Calculated properties

Li6Np2O7 (P-1, #2) by DFT-r2SCAN -> net magnetization 0.00 μ_B/atom
GdSi (Pnma) by DFT-r2SCAN -> net magnetization 0.00 μ_B/atom [experiment: saturation moment per atom 3.65 μB (single crystal, in a saturating field, 4.2 K, pulsed-field magnetization up to 40 T)]
FePaAsO5 (C2/c, #15) by r2SCAN+U -> net magnetization 0.00 μ_B/atom
Sr2RuRhSi2 (P-4m2, #115) by DFT-r2SCAN -> net magnetization 0.10 μ_B/atom
SrEuTe2 (R-3m) by r2SCAN+rVV10 -> net magnetization 1.75 μ_B/atom
LiEuCu2F8 (I422, #97) by DFT-r2SCAN -> net magnetization 0.67 μ_B/atom
Cs2NpI2Br4 (I4/mmm) by r2SCAN+U -> net magnetization 0.00 μ_B/atom
Ba3Mg2Bi4 (C2/m, #12) by r2SCAN+rVV10 -> net magnetization 0.00 μ_B/atom